Formula, Symmetry, Method, Result, measured
MgCN3H3, P63/m, r2SCAN, computed minimum direct band gap 5.07 eV, -
La2Lu4O9, "C2/m, #12", HSE06, computed minimum direct band gap 5.48 eV; ρ 8.69 g/cm^3; formation energy with respect to competing phases 86 meV atom⁻¹, -
chalcopyrite ZnSnN2, I-42d, r2SCAN, computed minimum direct band gap 0.39 eV, -
CuBS2, "Pca21, #29", r2SCANh, computed minimum direct band gap 2.92 eV; ρ 4.08 g/cm^3; formation energy with respect to competing phases -43 meV atom⁻¹, "CuBS2 (I-42d): band gap 3.61 eV (powder, UV-Vis diffuse reflectance)"
Ag3F8, "C2/m, #12", HSE06, computed minimum direct band gap 1.04 eV, -
tetragonal rutile tin dioxide, -, HSE06, computed minimum direct band gap 2.93 eV; ρ 6.94 g/cm^3; formation energy with respect to competing phases -459 meV atom⁻¹, "band gap 3.5 eV (rutile), density 7 g/cm³ (288 to 298 K)"
SrMgHgSn, "F-43m, #216", HSE06, computed minimum direct band gap 0.40 eV, -
Bi2Be2O5, C2/c, HSE06, computed minimum direct band gap 3.81 eV; ρ 8.12 g/cm^3; formation energy with respect to competing phases 112 meV atom⁻¹, -
CsLuHfO4, "P21/m, #11", HSE06, computed minimum direct band gap 5.16 eV, -
PbHgInF7, "Cm, #8", HSE06, computed minimum direct band gap 4.91 eV; ρ 6.80 g/cm^3; formation energy with respect to competing phases 49 meV atom⁻¹, -
lithium metasilicate, "C2221, #20", HSE06, computed minimum direct band gap 7.54 eV, -
BaPdF4, "I4/mcm, #140", HSE06, computed minimum direct band gap 3.80 eV, -